## IrTe2 [Pnnm]
r2SCAN+rVV10 results
V/N: 24.1 Å3/atom
observed: IrTe2 (C2): volume = 23.77 Å³/atom (100 K, diffraction)

## ScPt2Al [Fm-3m]
r2SCAN meta-GGA results
E_form: -1.19 eV/atom

## ThNi2Si2 [I4/mmm], (102) surface, no spin
r2SCAN meta-GGA results
WF: 4.22 eV

## hexagonal Sb2Se2S [P6_3mc, no. 186]
HSE06 hybrid DFT results
computed minimum direct band gap: 0.33 eV
observed: Sb2Se2S (alloy, Pnma): band gap = 1.25 eV (nanostructure, optical absorption)